Calculated properties

According to TM, rhombohedral LuCoF6 in R-3 has a calculated E_gap of 0.0 eV.

According to HSE06, D03 Mg3La has a calculated E_gap of 0.0 eV. In experiments on Mg3La (Fm-3m), the band gap is 0 eV (a metal, no gap).

At the HSE06 level, CdZn3SeTe3 in R3m shows a calculated E_gap of 1.8 eV.

At the GW (G₀W₀@HSE06) level, rhombohedral Ba6MoWO12 in R-3 shows a calculated E_gap of 4.6 eV.

At the PBEsol level, monoclinic Rb4Pd2SeS3 in Cm shows a calculated E_gap of 1.0 eV.

According to HSE06, SrPdCu2 in R-3m has a calculated E_gap of 0.0 eV.

At the MS2 level, YRu2GeSi in I4mm shows a calculated E_gap of 0.0 eV.

At the DD-r²SCANH level, monoclinic InGaAl2Sb2As2 in Cm shows a calculated E_gap of 1.0 eV.

At the HSE06 level, orthorhombic Ba2Zn4Bi3P in C222 (-1.5% biaxial strain in the (001) plane) shows a calculated E_gap of 0.0 eV.

According to MN15, Cu2Ga2Te3S in C2 has a calculated E_gap of 2.9 eV.

According to HSE06, Ru4Cu3NiP4 in P-43m has a calculated E_gap of 0.0 eV.

According to HSE06, AgHfVO5 in C2/c has a calculated E_gap of 3.6 eV.

At the HSE12s level, monoclinic Ta5Ni in C2/m shows a calculated E_gap of 0.0 eV.

According to LDA, tetragonal Ba2YAgO4 in P4/mmm has a calculated E_gap of 2.0 eV.

At the HSE06 level, hexagonal Nb4InC2O in P-6m2 shows a calculated E_gap of 0.0 eV.

According to r2SCAN, tetragonal cadmium gallium oxide (CdGa2O4) in P-42m (+2.4% biaxial strain in the (001) plane, other dimensions held) has a calculated E_gap of 1.9 eV. Measurements on unstrained CdGa2O4 (Fd-3m) find a band gap of 3.5 eV (powder, diffuse reflectance).

At the GW (G₀W₀@r²SCAN) level, trigonal MgCdSSe in P3m1 (+1% biaxial strain in the (0001) plane) shows a calculated E_gap of 2.6 eV.

At the HSE06+D3(BJ) level, monoclinic HfSnSe2Te2 in C2/m (+1% biaxial strain in the (100) plane) shows a calculated E_gap of 0.0 eV.

According to M05-2X, rhombohedral PbCd5S6 in R3 (on the lattice of PbCd5Se6) has a calculated E_gap of 3.7 eV.

At the HSE06 level, rhombohedral VSnO2 in R-3m shows a calculated E_gap of 0.0 eV.

At the PBEsol level, tetragonal TiTaCu in P4/nmm (at 6 GPa) shows a calculated E_gap of 0.0 eV.

According to HSE06, tetragonal MgCdSn2Sb4 in I-4 has a calculated E_gap of 0.6 eV.

According to HSE06, orthorhombic Nb2PtAu in Cmmm has a calculated E_gap of 0.0 eV.

According to r²SCAN+D3(BJ)-ATM, body-centered cubic elemental sodium (-1.5% biaxial strain in the (111) plane) has a calculated E_gap of 0.0 eV. In experiments on unstrained Na (bcc, Im-3m), the band gap is 0 eV (a metal, no gap).